Simulation summary

rock-salt NbC (Fm-3m) by sX-LDA => volume 10.9 Å3/atom; vs measured: volume = 11.16 Å³/atom (diffraction)
PtSbTe (Pmn21, orthorhombic) by HISS => volume 24.5 Å3/atom
CuAu-I Ga0.5Al0.5As, -2.25% (100) biaxial strain by optPBE-vdW => E_strain 10.81 meV per atom, average in-plane stress (tensile positive) -3.240 GPa
ordered Cs0.4Li0.6H (C2/m, monoclinic) by DFT (PBEsol) => transverse wave speed c_T in a polycrystalline solid 2.040 km/s, θ_D from elastic constants 264.9 K
Na2CdGeSe4 (I-42m, tetragonal) by r2SCAN meta-GGA => softest optical mode frequency at q = 0 (negative if unstable) 51.58 cm⁻¹, mean electronic dielectric constant ε_∞ 5.873, polarization-averaged long-wavelength refractive index 2.424
GaPSe4 (P-42c, tetragonal) by PET-OMat-S+D3(BJ) (machine-learned potential) (remark: doubtful: it relaxed to a cell whose proportions differ from the given one's by over 8%; without LO-TO splitting) => top zone-centre optical mode 421 cm⁻¹
Sr2ZnCd3Ge2Si2 (C2, monoclinic) by DFT-LDA => electronic DOS in a window of about ±0.2 eV centered on the Fermi energy 0.271 states/eV per atom
ordered Hf0.5Ti0.5Mn2 (F-43m, cubic) by WC => electronic DOS in a window of about ±0.2 eV centered on the Fermi energy 1.161 states/eV per atom, spin polarisation of the electronic states near the Fermi level 24.98 %, highest spin moment of any atom 0.587 μB
GeS (P3m1), +1% biaxial strain in the (0001) plane by HSE06 hybrid DFT => calculated direct gap E_g,dir 2.215 eV; vs measured: unstrained GeS (Pnma): smallest direct gap = 1.59 eV (single crystal, 295 K, photoreflectance)
ordered Mg0.75Cd0.25O (Imm2, orthorhombic) by DFT (PBEsol) (remark: without LO-TO splitting) => top zone-centre optical mode 582 cm⁻¹
Ti2V3S4Se6 (P3m1, trigonal) by DFT (PBEsol) (remark: doubtful: it includes the strain energy of another functional's geometry) => ΔH_f -0.96 eV atom⁻¹
MgZn2Te3 (P3m1, trigonal) by r2SCAN meta-GGA => softest optical mode frequency at q = 0 (negative if unstable) 37.25 cm⁻¹, average κ_L at 300 K 10.86 W/mK, κ_lat ⊥ c at 300 K 11.35 W/mK, isotopically pure lattice thermal conductivity κ_pure at 300 K, averaged over x, y and z 11.27 W/mK
In2AlAsSb2 (I-4m2, tetragonal) by DFT (PBEsol) (remark: without LO-TO splitting) => top zone-centre optical mode 316 cm⁻¹
YBi3O4Se2 (Amm2, orthorhombic), +1% (001) biaxial strain by r2SCAN meta-GGA => softest optical mode frequency at q = 0 (negative if unstable) 33.10 cm⁻¹, mean electronic dielectric constant ε_∞ 9.126, polarization-averaged long-wavelength refractive index 3.021
InLuZn (P-62m, hexagonal) by r2SCAN meta-GGA => volume 21.0 Å3/atom
Mg3NSb (Pm-3m) by r²SCAN+SOC => volume 16.4 Å3/atom
Ga2AlP2As (Cm, monoclinic), uniaxial strain ε = -0.8% along [100] by DFT (PBEsol) => volume 20.9 Å3/atom
KSr2O6I (R-3, rhombohedral) by HSE06 hybrid DFT => calculated direct gap E_g,dir 5.057 eV
BaPd2 (P6/mmm, hexagonal) by DFT-LDA => electronic DOS in a window of about ±0.2 eV centered on the Fermi energy 0.218 states/eV per atom, mean magnitude of the group velocity on the Fermi surface 4.218 10⁵ m/s, Hill shear modulus 26.46 GPa, E_Hill 71.08 GPa, second-order elastic constant C11 144.6 GPa, second-order elastic constant C12 93.01 GPa
Y2AlN3 (Immm), +2.4% biaxial strain in the (010) plane by r2SCAN meta-GGA => E_strain 16.09 meV per atom, average in-plane stress (tensile positive) 7.888 GPa
Sn3Pb3Si2 (P3m1, trigonal) by DFT (PBEsol) => volume 32.8 Å3/atom
Ta3Ni (P4/mmm, tetragonal) by HSE06 hybrid DFT => volume 16.2 Å3/atom
PtCuAgZn (P4mm, tetragonal) by AM05 => ΔH_f -0.16 eV atom⁻¹
W8NbMo (P-1) by vdW-DF2 => volume 17.2 Å3/atom
ordered Sn0.4Ge0.2Si0.4 (R-3m, rhombohedral), +1.6% (0001) biaxial strain by GFN1-xTB (tight binding) => E_strain 3.740 meV per atom, average in-plane stress (tensile positive) 1.454 GPa
ZrNbIn (I4mm, tetragonal) by DFT (PBEsol) => softest optical mode frequency at q = 0 (negative if unstable) 157.6 cm⁻¹
CaIn2O4 (Fd-3m), -2.4% biaxial strain in the (001) plane by SevenNet-0 (machine-learned potential) => volume 14.5 Å3/atom
SrGa2P2 (P63/mmc, hexagonal) by evGW@r²SCAN => calculated direct gap E_g,dir 1.410 eV
MoNiAs (P-62m, hexagonal) by MACE-MPA-0 (machine-learned potential) => Hill shear modulus 67.34 GPa, E_Hill 184.9 GPa, second-order elastic constant C11 336.9 GPa, second-order elastic constant C12 198.2 GPa, second-order elastic constant C13 205.4 GPa, second-order elastic constant C33 296.2 GPa
HfMoCo4 (F-43m, cubic) by MS-PBEl (remark: doubtful: a missing or small moment may come from starting with too little spin, or none) => ΔH_f -0.07 eV atom⁻¹
zinc-blende Si0.5Ge0.5 (F-43m, cubic), [001] axis strained by +3.6%, remaining dimensions unchanged by HSE06 hybrid DFT => mean distance to the closest neighbouring atom 2.433 angstrom, minimum first-shell coordination distance d_min of Ge 2.433 angstrom, longest Ge bond length in the first coordination shell 2.433 angstrom
InGa2AlO6 (R-3) by HSE06 hybrid DFT => volume 10.5 Å3/atom